{"compound": "tetragonal CsPr3Ru6Ir2Si6As2", "space_group": "P-4m2", "method": "r²SCAN", "average surface energy γ_avg of the Wulff particle [J m⁻²]": 0.74, "percentage of total facet area from the dominant form in the equilibrium morphology [%]": 71, "flatness of the Wulff polyhedron": 4.95, "elongation of the equilibrium crystal habit": 1, "equilibrium crystal shape (ECS) sphericity Ψ": 0.63, "formation energy of a 5 nm nanoparticle [eV per atom]": -0.694}
{"compound": "cubic Li5Al3Se6I2", "space_group": "I-43m", "method": "r2SCAN+rVV10", "volume [Å^3/atom]": 24.5}
{"compound": "GaMoO3", "space_group": "C2/c", "method": "r2SCAN+U", "bulk modulus K [GPa]": 151}
{"compound": "tetragonal Ca3AsTe", "space_group": "I4/mmm", "system": "(001) facet", "method": "r²SCAN", "vacuum work function [eV]": 3.56}
{"compound": "rhombohedral Sc(SH)S", "space_group": "R3m", "system": "(11-20) facet", "method": "r²SCAN", "specific surface energy [J m⁻²]": 0.65}
{"compound": "cubic Co2MnSn", "space_group": "Fm-3m", "system": "(210) facet", "method": "r²SCAN", "specific surface energy [J m⁻²]": 1.87}
{"compound": "orthorhombic CuHgBe2AlTe5", "space_group": "C222", "system": "point defect H_{i}", "method": "r2SCAN, against HSE06's band edges", "donor transition level below the conduction band minimum [eV]": 1.47, "acceptor ionization energy ΔE_A from the valence band edge [eV]": 0.41, "depth of the deepest CTL from the closest band edge [eV]": 0.41, "H⁺ interstitial formation energy at the valence band edge [eV]": 1.33}
{"compound": "trigonal Zn2Sb6Te4Se5S2", "space_group": "P-3m1", "method": "r2SCAN+rVV10", "E_f [eV per atom]": -0.33}
{"compound": "orthorhombic Ca5Ag2Sn4", "space_group": "Pbam", "system": "(401) facet", "method": "r²SCAN", "specific surface energy [J m⁻²]": 0.64}
{"compound": "monoclinic Cs3Na2Ti8O18", "space_group": "C2/m", "method": "r²SCAN", "density [g/cm³]": 4.00, "cohesive energy per atom [eV per atom]": 5.99, "Fermi-level density of states [per eV per atom]": 0.133}
{"compound": "orthorhombic Ru2Si3", "space_group": "Pca21", "method": "r²SCAN", "volume [Å^3/atom]": 13.7, "experiment": "Ru2Si3 (P-4c2): volume = 13.47 Å³/atom (diffraction)"}
{"compound": "Cu3Mg2TaO6", "space_group": "P63/mcm", "method": "r²SCAN", "magnetic moment per atom [Bohr magnetons per atom]": 0.00}
{"compound": "orthorhombic BiTe3", "space_group": "Cmcm", "method": "r2SCAN+D4", "volume [Å^3/atom]": 31.5}
{"compound": "monoclinic CaHf31C16N16", "space_group": "Cm", "method": "r²SCAN", "volume [Å^3/atom]": 12.1}
{"compound": "orthorhombic CaGa2O4", "space_group": "Cmcm", "method": "r²SCAN", "volume [Å^3/atom]": 10.4, "experiment": "CaGa2O4 (P21/c): volume = 13.29 Å³/atom (diffraction)"}
{"compound": "CdSb2O6", "space_group": "P2", "method": "r2SCAN+rVV10", "E_f [eV per atom]": -1.56}
{"compound": "rhombohedral CsTaF6", "space_group": "R-3m", "method": "r²SCAN", "elongation of the equilibrium crystal habit": 1.14, "flatness of the Wulff polyhedron": 1}
{"compound": "hexagonal Ag3Zn4", "space_group": "P63/m", "method": "r²SCAN", "bulk modulus K [GPa]": 104}
{"compound": "monoclinic Hg26O25(O3)", "space_group": "C2", "method": "HSE", "computed E_gap [eV]": 2.55}
{"compound": "rhombohedral Ga7SiCN7", "space_group": "R3m", "method": "r²SCAN", "density [g/cm³]": 5.77, "signed distance to the hull of all other phases (positive above) [meV atom⁻¹]": 97, "cohesive energy per atom [eV per atom]": 4.66}
{"compound": "monoclinic Li2HgS2", "space_group": "C2/m", "method": "r2SCAN+rVV10", "density [g/cm³]": 4.73, "signed distance to the hull of all other phases (positive above) [meV atom⁻¹]": 24, "cohesive energy per atom [eV per atom]": 3.01}
{"compound": "Nb2Mo3O14", "space_group": "Imm2", "method": "r2SCAN+rVV10", "magnetic moment per atom [Bohr magnetons per atom]": 0.00}
{"compound": "Si39C41", "space_group": "Pm", "method": "r²SCAN", "computed E_gap [eV]": 2.50}
{"compound": "scheelite HfGeO4", "method": "r2SCAN0", "magnetic moment per atom [Bohr magnetons per atom]": 0.00}